Computed values

Within HSE06, indium(I) chloride (I-42m) is found to have a theoretical least direct gap of 2.24 eV. Within the study of a defect (r2SCAN, against HSE06's band edges, with one trapped carrier's self-interaction removed), substitutional N on the O site (N(O)) in K2O7Tl2V2 (P-3m1) is found to have a defect's formation energy in mid-gap, under the growth that favours it of 1.89 eV. CsLuHf2O6 (P-31m) was studied in r²SCAN, where its volume equals 20 Å³ per atom. The (0001) surface of Sr2Ca3V3O13 (P63/m) was studied in r²SCAN (remark: on (0001), nearest to O), where its barrier to splitting adsorbed CH4 in r2SCAN equals 0.18 eV, its transition-state energy for splitting CH4 in r2SCAN equals 0.00 eV and its energy of CH4's fragments side by side in r2SCAN equals -0.62 eV. Hf2N5RbTi2 (R-3m) was studied in r²SCAN, where its shear modulus equals 112 GPa and its Young's modulus equals 280 GPa. Within r²SCAN, InSe2Y (R-3m) is found to have a formation energy of -1.5 eV per atom. Within HSE06, NaGdGe30Te24Se8 (Cm) is found to have a theoretical band gap of 0.6 eV. Within HSE06, GdH3Lu2O3 (P-6) is found to have a theoretical least direct gap of 4.62 eV, a theoretical band gap with spin-orbit coupling of 4.55 eV, a density of 10.04 g/cm³ and an energy above competing phases of 16 meV/atom. N14O6Si17 (P21) (compare: mixture) was studied in RPBE, where its volume in RPBE equals 13.09 Å³ per atom and its formation energy in RPBE equals -1.232 eV per atom. EuLi17NO35Ta18 (Cm) was studied in r²SCAN (remark: the magnetic order is undecided), where its largest atomic moment equals 6.46 μB, its magnetisation equals 0.12 T and its lead of parallel spins over the best other order equals 0.0 meV per magnetic atom. Within r²SCAN, Cd14Se16Sn (Cm) is found to have a formation energy of -0.7 eV per atom. Within r2SCAN+rVV10, the (01-1) surface of Se5S (P1) is found to have a surface energy of 0.2 J/m². Within r²SCAN, La23RuO26(O2)11 (Pm) (remark: the magnetic order is undecided) is found to have a largest atomic moment of 1.46 μB, a magnetisation of 0.03 T and a lead of parallel spins over the best other order of 0.0 meV per magnetic atom. DyGeSe3 (R-3) was studied in HSE06+D3 (remark: 4f moments left out), where its net magnetic moment equals 0.0 μB per atom. MgTiN2 (Pmma) (no spin) was studied in r²SCAN, where its theoretical band gap equals 1.0 eV. The (110) surface plane of CsN2V (Fd-3m) was studied in r²SCAN, where its surface energy equals 1.2 J/m². Within r²SCAN, gadolinium pyrosilicate (Pnma) is found to have a formation energy of -3.4 eV per atom. The (100) surface of Sr2Al2S5 (P41212) was studied in r²SCAN, where its surface energy equals 0.5 J/m². Within r²SCAN, Pa3Si (Pm-3m) (remark: metallic, and in good metals electrons carry most of the heat) is found to have a Debye mean of the sound speeds of 2.28 km/s, a highest sound speed in any direction of 4.38 km/s, a lowest sound speed in any direction of 1.39 km/s, an acoustic impedance of a polycrystal of 52.2 MRayl and a least lattice thermal conductivity at 300 K by Cahill's model of 0.55 W/(m K). Within revTPSS, InOYb3 (Pm-3m) is found to have a theoretical band gap of 0.0 eV. HgMg2Se2 (P3c1) was studied in r2SCAN+rVV10, where its theoretical band gap equals 1.1 eV. Within r²SCAN, Ca3MgS4 (R-3m) is found to have a density of 2.62 g/cm³, an energy above competing phases of 23 meV/atom and a cohesive energy of 4.71 eV/atom. Cs8GeS16Zn11 (P1) was studied in HSE06, where its theoretical band gap with spin-orbit coupling equals 2.82 eV. Measurements on Rb2MoO4 (C2/m) find a volume of 20.24 Å³/atom (diffraction). Rb2MoO4 (Fd-3m) was studied in r2SCAN+rVV10, where its volume equals 19 Å³ per atom. Within r2SCAN+U+rVV10, copper orthoborate (P-1) is found to have a bulk modulus of 104 GPa. NiPr2Sb2 (I-42d) was studied in r2SCAN+rVV10, where its density equals 7.18 g/cm³, its energy above competing phases equals 18 meV/atom and its states at Fermi level equals 0.15 per eV per atom. Within r²SCAN, BCLa2 (P42/m) is found to have a formation energy of -0.3 eV per atom. BaRu2SbSc4 (Cmcm) (spin polarisation off) was studied in r2SCAN+rVV10, where its formation energy equals -0.7 eV per atom. CoMgSi (P4/nmm) was studied in r²SCAN, where its net magnetic moment equals 0.0 μB per atom. Within r2SCAN+rVV10, Cs2Sc15In15Te32 (R-3m) is found to have a volume of 31 Å³ per atom. Within band alignment in G0W0 (on r2SCAN's bands), the (011) surface of Ba3AlO3NH2 (Pnma) (remark: about 0.5 eV less on a face of like energy) is found to have an ionisation energy by G0W0 at the most stable face of 4.39 eV and an electron affinity by G0W0 of -0.92 eV. Within the study of a defect (r2SCAN, against HSE06's band edges), the F interstitial (F(i)) in Al2GeO5 (Cc) is found to have a defect's formation energy in mid-gap, under the growth that favours it of 4.71 eV and a mid-gap cost of interstitial F from its element of 1.48 eV.